DFT results

crystal	symmetry	case	functional	result	measured
SnSi₅C₆	P31m	-	PBE	a-axis length 5.500 Å; c lattice constant 5.208 Å; theoretical density 4.030 g/cm3; average nearest-neighbor distance 1.918 Å; separation of the closest pair of atoms 1.871 Å	-
strontium titanium trioxide	P4/mbm	H atom occupying an O lattice site (site 2 of 2), 1/18 substitution	PBEsol	a-axis length 5.511 Å; c lattice constant 3.895 Å; ⟨dNN⟩ (dopant site, 2-fold coordination) 2.012 Å; relative change in mean atomic volume 0.043 %	-
ordered PtGe₀.₃₇₅Si₀.₆₂₅	Cm	As atom occupying a Si lattice site (next to 6 Pt and 2 Si), dopant: As, 20%	r2SCAN	a-axis length 11.46 Å; lattice parameter b 7.376 Å; c lattice constant 8.325 Å; ⟨dNN⟩ (dopant site, 8-fold coordination) 2.698 Å; relative change in mean atomic volume 2.193 %	-
BiSbSeTe₂	R3m	-	PBE+D3(BJ)	a-axis length 4.241 Å; c lattice constant 29.27 Å; theoretical density 7.264 g/cm3; average nearest-neighbor distance 2.977 Å; average interlayer distance d 9.758 Å	-
B2 MnZn	Pm3̄m	-	PBE	a-axis length 3.022 Å	a = 3.07 Å (diffraction)
ScInAl2N4	P3m1	-	PBEsol	a-axis length 3.308 Å; c lattice constant 10.63 Å; theoretical density 4.446 g/cm3; average nearest-neighbor distance 1.965 Å; separation of the closest pair of atoms 1.870 Å	-
InGaSeTe	P3m1	-	PBE+D3(BJ)	a-axis length 4.054 Å; c lattice constant 33.42 Å	-
trigonal GST225	-	-	rVV10	a-axis length 4.351 Å; c lattice constant 17.36 Å	a = 4.2, c = 17.2 Å (stable trigonal, electron diffraction)
ordered Zr₀.₂₅Ti₀.₇₅Si₂	Amm2	-	r2SCAN	a-axis length 7.178 Å; lattice parameter b 3.574 Å; c lattice constant 13.89 Å	-
Ga₃Al₃As₂Sb₄	P1	Sn atom occupying a Sb lattice site (site 2 of 4), 1/8 substitution	r2SCAN	a-axis length 4.180 Å; lattice parameter b 6.989 Å; c lattice constant 11.24 Å; ⟨dNN⟩ (dopant site, 4-fold coordination) 2.625 Å; relative change in mean atomic volume -0.058 %	-
InGaAl2Se6	P1	Ti substituting for Al (site 1 of 2), 16.7% Ti	PBEsol	a-axis length 6.738 Å; lattice parameter b 6.747 Å; c lattice constant 6.804 Å; ⟨dNN⟩ (dopant site, 4-fold coordination) 2.449 Å; relative change in mean atomic volume 0.601 %	-
InGaN2	Cm	-	PBEsol	a-axis length 12.33 Å; lattice parameter b 3.347 Å; c lattice constant 5.840 Å; theoretical density 6.623 g/cm3; average nearest-neighbor distance 1.999 Å; cell angle beta (conventional cell) 117.8 degrees	-
YZnPO	R3̄m	-	PBEsol	a-axis length 3.848 Å; c lattice constant 29.99 Å; theoretical density 5.213 g/cm3; average nearest-neighbor distance 2.295 Å; separation of the closest pair of atoms 2.237 Å	a = 3.883 Å
CuBrI	P4̄m2	Te atom occupying a Br lattice site, 1/8 substitution	PBE+D3(BJ)	a-axis length 3.861 Å; c lattice constant 11.33 Å; ⟨dNN⟩ (dopant site, 2-fold coordination) 2.519 Å; relative change in mean atomic volume -0.903 %	-
gadolinium oxyselenide	P3̄m1	F atom occupying an O lattice site, dopant: F, 25%	PBEsol	a-axis length 3.892 Å; c lattice constant 6.792 Å; ⟨dNN⟩ (dopant site, 4-fold coordination) 2.343 Å; relative change in mean atomic volume 1.808 %	-
PtCoO₂ delafossite	-	-	PBE	a-axis length 2.853 Å; c lattice constant 17.93 Å; theoretical density 11.28 g/cm3; average nearest-neighbor distance 1.939 Å; separation of the closest pair of atoms 1.914 Å	a = 2.823, c = 17.808 Å (delafossite, hexagonal setting, powder XRD)